Computed values

Calculations on ordered Sn<sub>0.25</sub>Ge<sub>0.25</sub>Si<sub>0.5</sub>O<sub>2</sub> (space group P1) with DFT-PBEsol (remark: doubtful) yield a hole mass (harmonic mean over directions) of 4.177 m_e.
Calculations on a neutral selenium vacancy defect (site 3 of 4) in Sn<sub>2</sub>TaS<sub>2</sub>Se<sub>4</sub> (space group P3m1) (36-atom cell, from the pure elements) with DFT (r2SCAN) (remark: doubtful: it includes the strain energy of another functional's geometry) yield a formation energy of 1.40 eV.
When undoped ZnGeAs2 (I-42d) is measured, the band gap is 1.15 eV. Calculations on substitutional sodium on the germanium site in chalcopyrite ZnGeAs<sub>2</sub> (space group I-42d) (12.5% Na) with hybrid DFT (HSE06) yield a calculated widest gap near the Fermi level of 0.397 eV and a calculated gap between filled and empty levels of 0.000 eV.
With HSEsol, we obtain for a neutral germanium-on-copper antisite defect (8-fold site) in AlCu<sub>3</sub>Ca<sub>2</sub>Ge<sub>4</sub> (space group P-4m2) (30-atom cell) a density of states within about 0.4 eV of the Fermi level of 0.189 states/eV per atom.
Calculations on In<sub>2</sub>Sc<sub>6</sub>N (space group Fm-3m) with DFT (r2SCAN) yield a lattice constant a of 9.002 Å.
With DFT (r2SCAN), we obtain for a Pt<sub>2</sub>Fe(101) slab (space group I4<sub>1</sub>/amd) (7.6 Å film) a net magnetic moment of 1.39 μB/atom.
With r²SCAN+D3(BJ), we obtain for Zn<sub>4</sub>Cd<sub>2</sub>Mg<sub>2</sub>AsTe<sub>7</sub> (space group Cm) (middle pair) (remark: doubtful: it includes the strain energy of another functional's geometry) an interaction energy of the pair (negative for attraction) of -0.010 eV.
Calculations on substitutional iron on the silicon site in HP-clinoenstatite MgSiO<sub>3</sub> (8.33% Fe) with optPBE-vdW yield a calculated gap between filled and empty levels of 0.725 eV.
With DFT-PBEsol, we obtain for a neutral Ni-on-Nb antisite in Nb2NiSi2 (space group Immm) (35-atom cell) a density of states within about 0.4 eV of the Fermi level of 0.428 states/eV per atom.
Calculations on an AlZnNO(100) slab (space group Pca2<sub>1</sub>) (13.7 Å film) with OFR2 yield an ionization energy of 5.41 eV.
With PET-OMat-S (machine-learned potential), we obtain for the (110) surface of Fe2Ir3Zn (space group P4/mmm) (3.8 Å film) a surface energy of 2.46 J/m2.
With DFT (r2SCAN), we obtain for neutral oxygen at an interstitial site in Ga<sub>2</sub>In<sub>4</sub>PdLa (space group P4/mmm) (32-atom cell) a density of states within about 0.4 eV of the Fermi level of 0.285 states/eV per atom.
With DFT-PBEsol, we obtain for substitutional manganese on the nickel site in Al<sub>10</sub>NiMo (space group R-3) (1 in 4) a substitution energy of -0.55 eV.
Calculations on an ordered Hf<sub>0.4</sub>Zr<sub>0.6</sub>C(100) slab (space group C2/m) (14.2 Å film) with DFT (r2SCAN) yield a calculated band gap of 0.00 eV.
With PET-OMAD-S (machine-learned potential), we obtain for Sn substituting for Al (site 2 of 5) in Ti2NbAl9 (space group C2/m) (1 in 27) a substitution energy of 0.29 eV.
Calculations on substitutional oxygen on the carbon site in AlZr<sub>3</sub>C<sub>2</sub> MAX phase (25% O) with r²SCAN+D3(BJ)-ATM yield a density of states within about 0.4 eV of the Fermi level of 0.344 states/eV per atom.
With EV93, we obtain for BaZnSe2 (space group P42/m) a hole mass (harmonic mean over directions) of 0.750 m_e.
With DFT-PBEsol, we obtain for a neutral Na vacancy in NaTlS3 (space group Cm) (30-atom cell, from the pure elements) a formation energy of 2.30 eV.
As measured, undoped BaSi2 (orthorhombic BaSi2 type, Pnma) has a band gap of 1.3 eV (300 K, indirect). With DFT (r2SCAN), we obtain for substitutional magnesium on the silicon site (site 2 of 3) in orthorhombic BaSi<sub>2</sub> (space group Pnma) (1 in 16) a calculated widest gap near the Fermi level of 0.607 eV and a calculated gap between filled and empty levels of 0.607 eV.
With hybrid DFT (HSE06), we obtain for a neutral Si-on-Ge antisite (site 5 of 6) in Ge6Si5C (space group Pm) (72-atom cell, from the pure elements) (remark: doubtful: it includes the strain energy of another functional's geometry) a formation energy of -0.09 eV.
Calculations on a MoW<sub>2</sub>Ta(110) slab (space group P4mm) (6.7 Å film) with hybrid DFT (HSE06) yield a calculated band gap of 0.00 eV.
Calculations on monoclinic RhCoCuAl3 (space group C2) with DFT (r2SCAN) yield a density of states within about 0.4 eV of the Fermi level of 0.438 states/eV per atom.
With rMS-RPBEl, we obtain for substitutional lithium on the tin site in D019 SnTi<sub>3</sub> (1 in 6) a density of states within about 0.4 eV of the Fermi level of 1.108 states/eV per atom.
Calculations on a neutral W-on-Ge antisite in WCoGe2Si2 (space group P4/mmm) (24-atom cell, from the pure elements) with DFT (r2SCAN) yield a formation energy of 1.14 eV.
Calculations on an orthorhombic BeSiN<sub>2</sub>(010) slab (space group Pna2<sub>1</sub>) (5.7 Å film) with hybrid DFT (HSE06) yield a calculated smallest direct gap of 5.444 eV.
Calculations on a UCs<sub>2</sub>Br<sub>6</sub>(111) slab (space group Fm-3m) (19.1 Å film) with DFT (r2SCAN) (remark: doubtful: it includes the strain energy of another functional's geometry) yield a surface energy of 0.14 J/m2.
Calculations on a BiSn<sub>2</sub>Ga<sub>2</sub>(101) slab (space group I4/mmm) (7.5 Å film) with r²SCAN+rVV10 yield a calculated band gap of 0.00 eV.
With DFT-PBEsol, we obtain for a (100) film of La3Ir (about 11 Å thick, with Y for the outermost La) a work function of 3.11 eV.
With r²SCAN+rVV10, we obtain for NbFeO<sub>4</sub> (space group C2/m) (remark: not the ground state) a largest spin moment on one atom of 4.027 μB.
Calculations on Sc<sub>3</sub>S<sub>2</sub> (space group R-3c) with DFT (r2SCAN) yield a volume of 19.9 Å³/atom.
Calculations on an ordered Ba<sub>0.5</sub>Ca<sub>0.5</sub>CuSi(11-20) slab (space group P-3m1) (4.1 Å film) with DFT (r2SCAN) yield a mean distance to the nearest neighbour of 2.522 Å, a distance between the film's outermost nuclei of 2.624 Å and a shortest distance between two atoms of 2.184 Å.
With hybrid DFT (HSE06), we obtain for a Sc<sub>2</sub>SiSe(001) slab (space group Cmcm) (7.4 Å film) a work function of 3.41 eV.